At the MACE-MPA-0 (machine-learned potential) level, Nb2SnO6 (space group No. 15) shows a volume of 13.7 Å³ per atom. As measured, it has a volume of 12.87 Å³/atom (diffraction).
At the rev-vdW-DF2 level, PdCrSe4 (space group No. 10) shows a volume of 20.1 Å³ per atom.
According to GGA-PBEsol, Ti2WSn (space group No. 63) has a volume of 16.7 Å³ per atom.
According to PET-OMat-S (machine-learned potential), Ca2Au3P (space group No. 166) has a volume of 20.7 Å³ per atom.
According to B1WC, CuGaBr4 (space group No. 82) has a volume of 29.2 Å³ per atom.
At the r2SCAN+rVV10 level, CaGeCl4 (space group No. 12) shows a volume of 26.3 Å³ per atom.
At the r²SCAN level, Mg2TiSiN4 (space group Pmn21) (+0.5% biaxial strain in the (001) plane) shows a volume of 11.5 Å³ per atom.
According to GGA-PBEsol, PtNiAg2Al6 (space group Amm2) has a volume of 14.9 Å³ per atom.
According to MS0, LiNbO3 (space group P4mm) has a volume of 12.6 Å³ per atom. When LiNbO3 (R3c) is measured, the volume is 10.62 Å³/atom (diffraction).
At the GGA-PBEsol level, FeMn4In5 (space group P4/mmm) shows a volume of 16.2 Å³ per atom.
At the GGA-PBEsol level, Mg3Pd4Hg2 (space group P-3m1) shows a volume of 16.6 Å³ per atom.
At the PET-OMat-S (machine-learned potential) level, Co3Ni4Pt (space group P2/m) shows a volume of 11.5 Å³ per atom.
At the r²SCAN level, Sr4CdS5 (space group No. 87) shows a volume of 26.2 Å³ per atom.
According to GGA-PBEsol, WIr2Ga (space group No. 123) has a volume of 14.3 Å³ per atom.
At the r²SCAN level, Ti2Ir2Zn (space group No. 127) shows a volume of 15.8 Å³ per atom.
According to MACE-MPA-0 (machine-learned potential), L12 TiPd3 (space group Pm-3m) (-1% biaxial strain in the (111) plane) has a volume of 14.9 Å³ per atom. Experimentally, unstrained TiPd3 (Pm-3m) has a volume of 13.94 Å³/atom (diffraction).
At the PET-OMat-S (machine-learned potential) level, Bi2Mo2O7 (space group No. 227) shows a volume of 13.6 Å³ per atom.
According to r²SCAN, TiCo2IrSi5 (space group P3m1) has a volume of 14.0 Å³ per atom.
According to SevenNet-0 (machine-learned potential), Nb2AsP (space group No. 8) (uniaxial [001] strain of +1.5%) has a volume of 17.2 Å³ per atom.
According to GGA-PBEsol, B6NP4As (space group No. 156) (external pressure of 2.5 GPa) has a volume of 10.8 Å³ per atom.
At the r²SCAN level, AuSbAs (space group No. 198) (external pressure of 2 GPa) shows a volume of 22.3 Å³ per atom.
At the r²SCAN level, Sr2HfTiSe6 (space group No. 99) shows a volume of 26.9 Å³ per atom.
According to GGA-PBEsol, Zr6MnSn2 (space group P-62m) (at 2 GPa) has a volume of 20.4 Å³ per atom.
According to PET-OMAD-S (machine-learned potential), Zr2RuPt3Si4 (space group P-4m2) has a volume of 15.7 Å³ per atom.
According to DFT-LDA, La2Pt3Ag3 (space group No. 38) has a volume of 20.0 Å³ per atom.
According to r²SCAN, K2MoBr5I (space group No. 107) has a volume of 33.9 Å³ per atom.
At the GGA-PBEsol level, NbCu7 (space group No. 225) shows a volume of 12.4 Å³ per atom.
According to PET-OMat-S (machine-learned potential), Ni2PdCuIn2 (space group P-6m2) has a volume of 15.4 Å³ per atom.
At the SevenNet-0 (machine-learned potential) level, La2Hf2O5Se2 (space group I4/mmm) shows a volume of 18.6 Å³ per atom.
According to PET-OMat-S (machine-learned potential), Ti2Ag5 (space group R-3m) has a volume of 17.7 Å³ per atom.
At the r2SCAN+D3(BJ) level, CuAs2O6 (space group P-1) (-1.6% uniaxial strain along [010]) shows a volume of 13.3 Å³ per atom.
According to GGA-PBEsol, Hf3CdHg2Ga6 (space group C2/m) (at 3 GPa) has a volume of 17.3 Å³ per atom.